Computed values

According to r2SCAN meta-GGA, ZrBe$_2$H$_2$ [#164] has an enthalpy of formation of -0.32 eV per atom.
At the r2SCAN meta-GGA level, Ti$_7$Rh$_9$ [#35] shows a degree of current spin polarization (negative when minority-spin dominated) of 0.0 %, a smallest principal plasma frequency of 2.77 eV, a largest principal plasma frequency of 3.39 eV, a resistivity–mean free path product of 14.6 10⁻¹⁶ Ω m², a resistivity times electron mean free path along the axis where the product is smallest of 11.8 10⁻¹⁶ Ω m² and a ρλ along the worst axis of 17.9 10⁻¹⁶ Ω m².
Experiment gives LaCoO3 (R-3c) a formation enthalpy of -1232 kJ/mol (powder, 298.15 K, acid solution calorimetry). At the r²SCAN+U level, LaCoO$_3$ [#167] shows an enthalpy of formation of -2.55 eV per atom.
According to r²SCAN, of the electrons alone, at long wavelengths, Be$_2$B$_3$P$_7$O$_{24}$ [#13] has a Δn of 0.013 and a RI of 1.622.
At the r²SCAN+D4 level, RhTe$_3$ [#12] shows an enthalpy of formation of -0.33 eV per atom.
At the r2SCAN meta-GGA level, Ra$_3$Au [#71] shows an enthalpy of formation of -0.40 eV per atom.
According to r²SCAN, of the electrons alone, at long wavelengths, MgS2O7 [P-1] has a Δn of 0.036 and a RI of 1.508.
According to HSE06 hybrid DFT, MgGa$_3$N$_3$ [#156] has a magnetic moment of 0.00 Bohr magnetons per atom.
According to r²SCAN+rVV10, In2ZrBr6 [R-3] has a ρ of 4.64 g/cc, a signed distance to the hull of all other phases (positive above) of 6 meV/atom and an E$_{coh}$ of 3.48 eV per atom.
According to r²SCAN+rVV10, CsLiTiSe$_3$ [#36] has a mean atomic volume of 26.2 Å3/atom.
According to r²SCAN+rVV10, Mg(N$_3$)$_2$ [#164] has a magnetic moment of 0.00 Bohr magnetons per atom.
According to r2SCAN meta-GGA, Na$_2$ZrTeO$_6$ [#148] has a mean atomic volume of 12.0 Å3/atom.
When SnS (orthorhombic) is measured, the refractive index is 3.6 (single crystal, infrared, extrapolated to zero wavelength, excluding lattice and free-carrier parts, infrared reflection). At the r2SCAN meta-GGA level, SnS [P213] (gap: own, wavelength: 589, thickness: 500) shows a theoretical blueshift of the optical absorption onset from the electronic band gap of 0.05 eV, a theoretical Kane energy at the minimum direct band gap of 0.97 eV, a variation of the optical absorption onset with polarisation of 0.00 eV, an optical absorption coefficient α at 589 nm of 6.86 per μm, a photovoltaic efficiency limit for an absorber thickness of 500 nm of 21.7 % and an index of refraction at 589 nm of 3.97.
At the r2SCAN meta-GGA level, LiAl$_4$ [#164] shows a mean atomic volume of 16.2 Å3/atom.
At the r²SCAN+rVV10 level, Rb$_2$HgCdBr$_6$ [#225] shows a ρ of 4.82 g/cc, a signed distance to the hull of all other phases (positive above) of 59 meV/atom and an E$_{coh}$ of 2.51 eV per atom.
At the r²SCAN+rVV10, averaged at 300 K level, palmierite-type Pb$_3$V$_2$O$_8$ shows a direction-averaged hole mass of 1.78 m_0.